DFT results

Crystal, Space group, System, Functional, Volume [Å³ per atom], observed
PbHgSSe, "R3m, rhombohedral", -, PBEsol, 24.2, -
Zn2SSe, "P3m1, trigonal", -0.5% biaxial strain in the (0001) plane, r²SCAN, 21.0, -
tetragonal perovskite SrZrO3, -, -, PET-MAD-S 1.6+D3(BJ) (machine-learned potential), 13.8, SrZrO3 (Pnma): volume 13.79 Å³/atom (diffraction)
Fe7Pt, "Im-3m, cubic", -, LAK, 13.1, -
PbSnSe2, "R-3m, rhombohedral", -, AM05, 27.5, -
MoVSe4, "P-6m2, hexagonal", -, rev-vdW-DF2, 20.3, -
WSTe, "P-3m1, trigonal", -, rev-vdW-DF2, 22.0, -
Pb2TeS, "R-3m, rhombohedral", -, PBE, 31.3, -
Li6F5Br, "P2/m, monoclinic", at 2 GPa, PET-OMAD-S (machine-learned potential), 10.3, -
Pb2SnS3, "P-3m1, trigonal", -, PBEsol, 25.0, -
RuCoSi4, R-3m, at 6 GPa, PBE, 13.5, -
Ba2HfZrP4, "P4mm, tetragonal", -, PBEsol, 27.6, -